Simulation summary

HgZn₃Se₂Te₂ (R3m); r²SCAN (remark: without LO-TO splitting); highest Γ-point phonon frequency: 220 cm-1
bcc Mo; r²SCAN; V/N: 15.6 Å3/atom [measured: volume = 15.59 Å³/atom (diffraction)]
Li2YScSe4 (P2/m); r²SCAN; lattice constant a: 6.839 Å; unit-cell edge length b: 3.963 Å; cell length c: 6.865 Å; theoretical density: 4.389 g/cm³; mean nearest-neighbour (NN) spacing: 2.768 Å; lattice parameter β (conventional cell): 109.5 degrees
LiScSe₂ (P3̄m1), with the lattice vectors of LiScS₂; r²SCAN; calculated lowest direct band-gap energy E_dir: 1.992 eV
B1 NaBr, under uniaxial strain of +2% in the [110] direction; r²SCAN; V/N: 26.3 Å3/atom [measured: unstrained NaBr (Fm-3m): volume = 26.65 Å³/atom (305 K, diffraction)]
CrGa₄ (Im3̄m); HSE06; E_form: 0.03 eV/atom
Ti3AlC (Pm-3m), +1.5% uniaxial strain along [110]; PBEsol; V/N: 14.3 Å3/atom
MgHg₆Te₇ (R3m); r²SCAN-L (remark: doubtful: it includes the strain energy of another functional's geometry); E_form: -0.24 eV/atom
Y2Sc2Si2N (I4/mmm); AM05; calculated bandgap energy: 0.00 eV
3R-WS₂, under uniaxial strain of -2.4% in the [11̄00] direction; optB86b-vdW; V/N: 17.7 Å3/atom [measured: unstrained WS2 (R3m): volume = 17.74 Å³/atom (diffraction)]
MgSnPAs (R3m); MACE-MPA-0 (machine-learned potential); elastic constant C44: 7.74 GPa; νH: 0.367; speed of sound (longitudinal, polycrystalline): 4.131 km s⁻¹; shear sound speed (polycrystalline): 1.895 km s⁻¹; Debye temperature ΘD from the average sound velocity: 212.1 K
TiNbCAs (P6₃mc); PBEsol; electrical resistivity at 300 K: 23.1 micro-ohm cm
HfTa₂V₃C₆ (P4/mmm); PET-MAD-S 1.6 (machine-learned potential); lowest zone-center optical phonon frequency (negative if imaginary): 58.04 cm-1
Cs₂TiIBr₄Cl (I4mm); PBEsol (remark: doubtful); conduction-band effective mass: 2.02 m₀
HfCu₃ (Pm3̄m); rVV10; V/N: 15.1 Å3/atom
LiAgPb₂Br₆ (R3), with the lattice vectors of LiAgPb₂Cl₆; r²SCAN; mean nearest-neighbour (NN) spacing: 2.662 Å; average Br-site bond length (4 nearest neighbors): 2.821 Å
Sr2Al2Si2PN5 (P1); r²SCAN; lattice constant a: 5.456 Å; unit-cell edge length b: 5.678 Å; cell length c: 6.018 Å; theoretical density: 3.881 g/cm³; mean nearest-neighbour (NN) spacing: 1.939 Å
TaSn2 (I4/mcm); PBEsol; V/N: 21.8 Å3/atom [measured: TaSn2 (Fddd): volume = 22.04 Å³/atom (diffraction)]
Zn₃MoO₆ (R3), under biaxial strain of +2% in the (0001) plane, other dimensions fixed; HSE06; calculated bandgap energy: 3.35 eV
VPd2Cu (P4/mmm); MS1; V/N: 13.4 Å3/atom
KHBr2 (I4/mcm); PBEsol; bulk elastic modulus: 13 GPa
TiTa₂Al₂ (P4/mbm); HSE06; E_form: -0.28 eV/atom
cubic perovskite CsMgCl₃ (Pm3̄m); PBEsol; Voigt–Reuss–Hill shear modulus: 21.89 GPa; Hill-averaged Young's modulus: 54.49 GPa; elastic constant C11: 63.71 GPa; elastic constant C12: 21.49 GPa; elastic constant C44: 22.43 GPa
Ca2AgZn3 (R-3m); r²SCAN; E_form: -0.28 eV/atom